First-principles data

PBE+D3(BJ) gives a 2D sheet of MoS2 (double layer, interlayer rotation 180°, S at the Mo top site) a lattice constant a of 3.150 Å, an average nearest-neighbour interatomic distance of 2.401 Å, a thickness d from the bottommost to the topmost atom of 9.196 Å and a vertical separation of the two layer centers of 6.060 Å.
PET-OMat-S (machine-learned potential) gives ordered Hf0.5Ti0.5VCN in P4/mmm (1:1 superlattice) a Voigt–Reuss–Hill shear modulus of 178.1 GPa, a polycrystalline Young's modulus (Hill) of 436.5 GPa, a C11 of 468.4 GPa, a C12 of 167.9 GPa, a C13 of 122.1 GPa and a C33 of 635.0 GPa.
revTPSS predicts that Ti2Cr2CN3 in Cmm2 (2:2 superlattice) has a magnetic moment of 0.52 Bohr magnetons per atom.
GGA-PBE predicts that cubic perovskite LaAlO3 (remark: doubtful) has a hole effective mass (harmonic mean over directions) of 0.897 m_0.
LDA predicts that ordered Hf0.75Ti0.25 in P4/mmm has a D(E) averaged from about 0.4 eV below to about 0.4 eV above E_F of 1.595 states/eV per atom.
LAK predicts that SrTl2 in P6_3/mmc (remark: doubtful: it includes the strain energy of another functional's geometry) has an E_form of -0.20 eV/atom.
optB88-vdW gives a sheet of GaS a theoretical minimum direct energy gap of 2.451 eV.
vdW-DF-cx gives a sheet of GaSe (two layers, turned 180°, Se over Ga) a theoretical bandgap energy of 1.51 eV.
HSE06+D3(BJ)-ATM gives a 2D sheet of HfSe2 (180°-twisted bilayer, Se-on-Se stacking) an ionization potential of 5.99 eV.
BLYP predicts that In2Al4As4BiP in P3m1 (1 + 1 superlattice) has a D(E) averaged from about 0.4 eV below to about 0.4 eV above E_F of 0.156 states/eV per atom.
r²SCAN+D3(BJ) gives In3PAsSb in Imm2 (remark: doubtful: it includes the strain energy of another functional's geometry) an E_form of -0.28 eV/atom.
GGA-PBE predicts that Ga2NP in P3m1 has a D(E) averaged from about 0.4 eV below to about 0.4 eV above E_F of 0.076 states/eV per atom.
SevenNet-0 (machine-learned potential) gives CoNiAsP in P-3m1 (2:2 superlattice) a cell volume per atom of 13.1 Å3/atom.
GGA-PBE gives TiPdPtNiSi4 in Pm (1:1 superlattice) a theoretical bandgap energy of 0.00 eV.
GGA-PBEsol predicts that hexagonal CsCdBr3 has an E_form of -1.41 eV/atom. Experiment gives it a formation enthalpy of -743 kJ/mol (powder, 298.1 K, solution calorimetry).
PET-OMAD-S (machine-learned potential) gives Ga2O3 in Cmc2_1 a cell volume per atom of 14.4 Å3/atom. In the lab, Ga2O3 (C2/m) shows a volume of 10.44 Å³/atom (273 K, diffraction).